Computed values

At the PBEsol level, LaPdSi [P2$_{1}$3, No. 198] shows a V/N of 21.9 A^3/atom. According to r2SCAN+rVV10, Ra3BaI8 [Pm-3m] has a V/N of 49.0 A^3/atom. Measurements on Na2LiAlF6 (P21/c) find a volume of 10.65 Å³/atom (diffraction). According to r²SCAN, Na$_{2}$LiAlF$_{6}$ [P2$_{1}$/c, No. 14] has a V/N of 10.3 A^3/atom. At the r²SCAN level, YNiPO [P4/nmm, No. 129] shows a V/N of 14.6 A^3/atom. Measurements on Sr2Pb (Pnma) find a volume of 38.47 Å³/atom (diffraction). At the r²SCAN level, Sr$_{2}$Pb [Pnma, No. 62] shows a V/N of 39.1 A^3/atom. According to r²SCAN, BaAu$_{3}$Ga [P4/nmm, No. 129] has a V/N of 23.7 A^3/atom. At the HSE06 level, Zn$_{3}$WO$_{6}$ [R$\bar{3}$, No. 148] shows a V/N of 11.1 A^3/atom. According to r²SCAN, Heusler LiPd$_{2}$Ge [Fm$\bar{3}$m, No. 225] has a V/N of 13.7 A^3/atom. At the r2SCAN+rVV10 level, LiBa$_{2}$AlS$_{4}$ [P2$_{1}$/m, No. 11] shows a V/N of 24.6 A^3/atom. At the r²SCAN level, CsTi$_{4}$Cu$_{2}$Bi$_{2}$ [P4/mmm, No. 123] shows a V/N of 24.4 A^3/atom. At the r²SCAN level, Na$_{4}$SnO$_{3}$ [Cc, No. 9] shows a V/N of 16.5 A^3/atom. At the r2SCAN+U level, Na2MgNi3O8 [C2/m] shows a V/N of 10.9 A^3/atom.